Calculated properties

MgZrPtAg [F-43m]; EAM (force field); K0: 146 GPa
NiB4 [R-3m]; PBEsol; second-order elastic constant C33: 587.0 GPa; second-order elastic constant C44: 214.6 GPa; isotropic Poisson ratio (VRH): 0.239; speed of sound (longitudinal, polycrystalline): 10.14 km/s; transverse sound velocity vt of the polycrystalline aggregate: 5.936 km/s; Debye temperature from elastic wave velocities: 1015 K
Ti3Pt4 [I4/mmm], +1.6% uniaxial strain along [100], other dimensions held; PBEsol; minimum optical phonon frequency ω_min at the Γ point (imaginary modes negative): 62.45 1/cm
CdY2Ag [Fm-3m]; AM05; DOS near EF (about ±0.2 eV): 0.984 states/eV per atom; avg. Fermi velocity vF: 3.285 10⁵ m/s
BaNbNO2 [P4mm]; PBEsol; cell volume per atom: 14 Å^3/atom
Al4TiO8 [C2/m]; SevenNet-0 (machine-learned potential); K0: 164 GPa
MgHg3S2Se2 [R3m]; r2SCAN; heat of formation: -0.6 eV per atom
GaSnSe3 [P-31m], +1.5% biaxial strain in the (0001) plane; r2SCAN+D3(BJ); minimum optical phonon frequency ω_min at the Γ point (imaginary modes negative): 39.94 1/cm
Hf2SnSSe5 [P3m1]; r2SCAN+D3(BJ) (remark: without LO-TO splitting); highest optical phonon frequency at Γ: 301 1/cm
La3GeS2 [P-3m1]; PBEsol; ρλ figure of merit for basal-plane transport: 26.15 10⁻¹⁶ Ω m²; product of resistivity and electron mean free path along the c direction: 22.18 10⁻¹⁶ Ω m²; isotropic Poisson ratio (VRH): 0.275; speed of sound (longitudinal, polycrystalline): 4.636 km/s; transverse sound velocity vt of the polycrystalline aggregate: 2.582 km/s; Debye temperature from elastic wave velocities: 287.9 K
Li3NbSeTe3 [R3m]; PET-OMat-S (machine-learned potential); minimum optical phonon frequency ω_min at the Γ point (imaginary modes negative): -94.07 1/cm
Mg3Mn3Se4Te2 [P3m1], +3% biaxial strain in the (0001) plane; CHGNet 0.3.0+D3(BJ) (machine-learned potential) (remark: not the ground state; without LO-TO splitting); highest optical phonon frequency at Γ: 235 1/cm
Mg5TiSn2 [C222]; PBEsol; DOS near EF (about ±0.2 eV): 0.619 states/eV per atom; near-EF spin polarization: -3.96 %; Voigt–Reuss–Hill shear modulus: 31.12 GPa; polycrystalline Young's modulus (Hill): 78.59 GPa; maximum spin magnetic moment on a single atom: 0.700 μB; isotropic Poisson ratio (VRH): 0.263
Ir6Cu3Mg2Zn [Cmm2]; PBEsol (remark: doubtful: it relaxed to a cell whose proportions differ from the given one's by over 8%); cell volume per atom: 14 Å^3/atom
ilmenite-type CaSnO3; LDA; cell volume per atom: 13 Å^3/atom [experimental value: volume 13.29 Å³/atom (diffraction)]
Sc4HfRu [P4/mmm]; PET-MAD-S 1.6 (machine-learned potential); cell volume per atom: 22 Å^3/atom
MgGaAlO4 [R3m], on the lattice of MgInAlO4; GW (G₀W₀@r2SCAN); computed energy band gap: 4.4 eV
MgSc2HfO6 [R-3]; optB86b-vdW (remark: doubtful: it includes the strain energy of another functional's geometry); heat of formation: -3.5 eV per atom
Ru3CuAl2 [P3m1], on the lattice of Ag3CuAl2; HSE06; DOS near EF (about ±0.2 eV): 0.678 states/eV per atom
rhombohedral Bi2Te3 [R-3m], -1.5% uniaxial strain along [11-20]; RS-DDH; computed energy band gap: 0.7 eV [experimental value: unstrained Bi2Te3 (trigonal, R-3m): band gap 0.13 eV]
BeMgCd2Te4 [P-42m], +0.8% biaxial strain in the (001) plane; r2SCAN; cell volume per atom: 32 Å^3/atom
MgRh3B [Pm-3m]; vdW-DF3-opt1; minimum optical phonon frequency ω_min at the Γ point (imaginary modes negative): 106.3 1/cm
Mn2AlSi [I4mm]; PET-OMat-S (machine-learned potential); second-order elastic constant C44: 61.08 GPa; isotropic Poisson ratio (VRH): 0.269; speed of sound (longitudinal, polycrystalline): 7.157 km/s; transverse sound velocity vt of the polycrystalline aggregate: 4.026 km/s; Debye temperature from elastic wave velocities: 567.4 K
Li2TeIBr5 [Cm], -1% uniaxial strain along [100]; PBEsol+D3(BJ); total energy per atom referenced to zero strain: 0.356 meV per atom; σ_uniaxial (tensile > 0): -0.395 GPa